First-principles data

According to non-SCC DFTB+LJ (tight binding), boron nitride [No. 187] (-3% isotropic strain within the (0001) plane) has a theoretical smallest direct gap of 4.022 eV. When BN (hexagonal (h-BN), P63/mmc) is measured, the smallest direct gap is 6.4 eV (film, 300 K, photocurrent spectroscopy).

According to LDA, ScInN$_2$ [No. 166] has a theoretical smallest direct gap of 2.835 eV.

At the GW (G₀W₀@PBE) level, rock-salt lithium chloride (-3% isotropic strain within the (110) plane) shows a theoretical smallest direct gap of 9.014 eV. Experimentally, unstrained LiCl (NaCl structure, Fm-3m) has a band gap of 9.3 eV.

According to LDA, epsilon-FeSi [P213] (at 16 GPa) (remark: doubtful: the gap is so narrow that the bands may be crossed or inverted) has a theoretical smallest direct gap of 0.141 eV. As measured, FeSi (cubic FeSi (B20), P213) at ambient pressure has a smallest direct gap of 0.07 eV (single crystal, 7 K, spectroscopic ellipsometry).

At the r2SCAN level, NaSbF6 [Fm-3m] (at 1.5 GPa) shows a theoretical smallest direct gap of 6.187 eV.

At the GW (G₀W₀@PBE) level, fluorite-type strontium chloride (-0.5% isotropic strain within the (110) plane) shows a theoretical smallest direct gap of 8.109 eV. In the lab, unstrained SrCl2 (Fm-3m) shows a band gap of 7.5 eV (Cl K and L2).

At the GW (G₀W₀@LDA) level, NaCl-type magnesium selenide (P = 3 GPa) shows a theoretical smallest direct gap of 3.919 eV. Experiment gives MgSe (zincblende, F-43m) at ambient pressure a band gap of 4.0 eV.

At the GW (G₀W₀@LDA) level, gallium phosphide (+0.8% isotropic strain within the (001) plane) shows a theoretical smallest direct gap of 2.529 eV. Experiment gives unstrained GaP (F-43m) a smallest direct gap of 2.77 eV (E0 transition).

According to SCAN, vacancy-ordered double perovskite rubidium hexachlorostannate (P = 1 GPa) has a theoretical smallest direct gap of 2.921 eV. In the lab, Rb2SnCl6 (Fm-3m) at ambient pressure shows an optical gap of 4.42 eV (powder, diffuse reflectance).

At the HSE06 level, cubic BaCl2 [Fm-3m] (at 6 GPa) shows a theoretical smallest direct gap of 6.977 eV.

According to GW (G₀W₀@PBE), rock-salt barium telluride has a theoretical smallest direct gap of 2.917 eV.

At the LDA level, calcite calcium carbonate (uniaxial [0001] strain of +3%, laterally clamped) shows a theoretical smallest direct gap of 5.015 eV.

According to PBE0@PBE, AlBP$_2$ [No. 115] (-1.5% isotropic strain within the (110) plane) has a theoretical smallest direct gap of 1.917 eV.

At the PBE0@PBE level, Cd$_2$ZnTe$_3$ [No. 119] shows a theoretical smallest direct gap of 2.316 eV.

At the MS2 level, NaCl-type strontium selenide shows a theoretical smallest direct gap of 3.199 eV. In experiments on it, the smallest direct gap is 4.47 eV (NaCl structure, 2 K, at X).

At the HSE06@PBE level, YGaN2 [P3m1] (-3% biaxial strain in the (0001) plane) shows a theoretical smallest direct gap of 2.631 eV.